Q: What does PBEsol give for Ta5Nb3Mn4In4 in I4mm?
A: The volume per atom is 16.6 Å³ per atom.

Q: What does GAM give for hexagonal CsGeBi in P63mc?
A: The volume per atom is 43.6 Å³ per atom.

When HgSe (F-43m) is measured, the volume is 28.07 Å³/atom (diffraction).
Task: estimate the SCAN result for wurtzite HgSe in P63mc.
Answer: volume per atom 29.2 Å³ per atom

When TiGa3 (I4/mmm) is measured, the volume is 15.75 Å³/atom (diffraction).
Task: estimate the MACE-MPA-0 (machine-learned potential) result for TiGa3 in Pm-3m.
Answer: volume per atom 15.7 Å³ per atom

Task: estimate the r2SCAN result for HfRh3B in Pm-3m.
Answer: volume per atom 13.7 Å³ per atom

Task: estimate the SCAN result for K2Ge2Br4ICl in Pm.
Answer: volume per atom 34.2 Å³ per atom

Q: What does PBEsol give for AlAuB4 in P6/mmm?
A: The volume per atom is 9.3 Å³ per atom.

Q: What does PBEsol give for Mo4GaSiC2 in P-6m2?
A: The volume per atom is 12.8 Å³ per atom.